First-principles data

NbCu [P4/mmm] by HISS → incompressibility 169 GPa
NaBGeO4 [I-4] by HSE06 → cell volume per atom 11.5 Å³ per atom
BaS3 (barium trisulfide) [Cmcm], fixed BaSe3 cell by M06-2X → theoretical E_g 4.22 eV [expt.: BaS3 (P-421m): band gap = 2.51 eV (nanostructure, diffuse reflectance)]
MgNaAgSnS4 [I-4], uniaxial strain ∥ [001]: +2.4%, transverse dimensions constant by PBEsol → lowest optical phonon frequency at Γ (imaginary shown as negative) 51.69 cm⁻¹, one-third of the trace of the high-frequency dielectric tensor 5.607, long-wavelength refractive index n_∞ averaged over polarisation directions 2.368
NiAs-type aluminum arsenide by PBEsol → cell volume per atom 18.1 Å³ per atom [expt.: AlAs (F-43m): volume = 22.67 Å³/atom (diffraction)]
TiCu2 [Fd-3m] by PBEsol+SOC → net magnetization 0.57 μB/atom
ordered Ba0.5Sr0.5Si2 [Immm] by PBEsol → density of states N(E) averaged over approximately E_F ± 0.2 eV 0.520 states/eV per atom, G_H 28.19 GPa, isotropic Young's modulus in the Voigt–Reuss–Hill (VRH) scheme 71.95 GPa, ħω_p (directional average) 4.843 eV, direction-averaged ρλ 14.18 10⁻¹⁶ Ω m², Hill-averaged Poisson ratio 0.276
wurtzite cadmium selenide [P63mc], +0.5% (10-10) biaxial strain by PET-OMat-S (machine-learned potential) → cell volume per atom 30.0 Å³ per atom [expt.: unstrained CdSe (P63mc): volume = 28.05 Å³/atom (diffraction)]